According to DFT-r2SCAN, Sr6Ga2RuO12 (C2/m) has a K_0 of 124 GPa. According to DFT-r2SCAN, Ba3PaRu2O9 (P-3m1, trigonal) has an on-site magnetic moment m_Ru of 0.88 μ_B. At the DFT-HSE06 level, Cs2RhSe2 (Immm, orthorhombic) shows a largest sphere-integrated Rh moment magnitude of 0.73 μ_B. At the DFT-HSE06 level, CuNiMnTe3 (P21/m, monoclinic) shows a calculated energy band gap of 0.00 eV. According to DFT-r2SCAN, Zn4B6O12Se (I-43m, cubic) has a V/N of 9.8 Å3/atom. Measurements on it find a volume of 9.85 Å³/atom (160 K, diffraction). According to DFT-r2SCAN, ThCu2 (P6/mmm, hexagonal) has a stiffness coefficient c11 of 163 GPa, a stiffness coefficient c12 of 98.2 GPa, a stiffness coefficient c13 of 75.8 GPa, a stiffness coefficient c33 of 116 GPa and a stiffness coefficient c44 of 29.3 GPa. According to DFT-r2SCAN, V4Cr2Si3C3 (C2/c, monoclinic) has an average volume of vanadium atoms by Bader partitioning of 8.7 Å³, an average volume of chromium atoms by Bader partitioning of 9.0 Å³, an average volume of silicon atoms by Bader partitioning of 16.1 Å³ and an average volume of carbon atoms by Bader partitioning of 10.1 Å³. According to r2SCAN+rVV10, Ag8SiTe6 (Pmn21, orthorhombic) has an average volume of silver atoms by Bader partitioning of 21.5 Å³, an average volume of silicon atoms by Bader partitioning of 14.6 Å³ and an average volume of tellurium atoms by Bader partitioning of 32.9 Å³.